Simulation summary

| Crystal | Symmetry | Functional | Remark | Magnetization M [Bohr magnetons per atom] | expt. |
|---|---|---|---|---|---|
| CuCsSCl5 | C2/c, #15 | r2SCAN+rVV10 | the magnetic order is undecided | 0.00 | - |
| Rb2Pd3F12 | P-4 | r2SCAN | - | 0.00 | - |
| RuLa2I2 | R-3m, #166 | r2SCAN+rVV10 | - | 0.00 | - |
| Al2Be3EuO7 | R3m, #160 | r2SCAN | - | 0.54 | - |
| AgNaCl2 | P6_3mc, #186 | r2SCAN+rVV10 | - | 0.00 | - |
| Bi4Gd2O9 | P4_2/mcm, #132 | r2SCAN | - | 0.00 | - |
| rhombohedral iron(III) sulfate | - | r2SCAN | - | 0.00 | - |
| PdCl2 | P42/mnm | r2SCAN+rVV10 | - | 0.00 | - |
| TaCr2 | P63/mmc | r2SCAN | - | 0.00 | - |
| AgI3 | R-3m | r2SCAN+rVV10 | - | 0.00 | - |
| VK4Br6 | Im-3m, #229 | r2SCAN+U | the magnetic order is undecided | 0.00 | - |
| TiCo2Si | Fm-3m, #225 | PBE | - | 0.50 | saturation moment per atom = 0.4725 μB (polycrystal, 2 K, SQUID-VSM saturation magnetization) |
| AuCoSe2Br4 | Fdd2, #43 | r2SCAN+rVV10 | - | 0.00 | - |
| PdK2Se2 | Immm, #71 | optB86b-vdW | - | 0.00 | - |
| cubic PbKCl3 | - | r2SCAN+rVV10 | - | 0.00 | - |
| AgKF2 | Fd-3m, #227 | r2SCAN | - | 0.00 | - |
| PdCs2Se4 | I-42d, #122 | r2SCAN+rVV10 | - | 0.00 | - |
| InPt | P6/mmm, #191 | r2SCAN | - | 0.00 | - |
| PtHgRb2F6 | Fm-3m, #225 | r2SCAN | - | 0.00 | - |
| Ni2CuO3 | P3_121, #152 | r2SCAN | - | 0.00 | - |
| lithium yttrium molybdate (LiYMo2O8) | P-1, #2 | r2SCAN | - | 0.00 | - |
| MgTl2F4 | I4/mmm, #139 | r2SCAN | - | 0.00 | - |
| Cr3TiO6 | P1 | r2SCAN+rVV10 | the magnetic order is undecided | 0.20 | - |
| TcBe2N3 | P6_3/mmc, #194 | r2SCAN | - | 0.00 | - |
| TaPdAg2Se4 | I-42m, #121 | PBE | - | 0.00 | - |
| ilmenite-type lithium niobate | - | r2SCAN+rVV10 | - | 0.00 | - |
| NiMoAs2 | P2_1/m, #11 | PBE | - | 0.00 | - |
| silver iodate (AgIO3) | R3c, #161 | r2SCAN+rVV10 | - | 0.00 | - |
| cubic perovskite lithium barium fluoride | - | r2SCAN | - | 0.00 | - |
| CaFeB | P4/nmm | r2SCAN+rVV10 | the magnetic order is undecided | 0.34 | - |
| inverse perovskite InSc3C | - | r2SCAN | - | 0.00 | - |
| HfRaO3 | Pm-3m, #221 | PBEsol | - | 0.00 | - |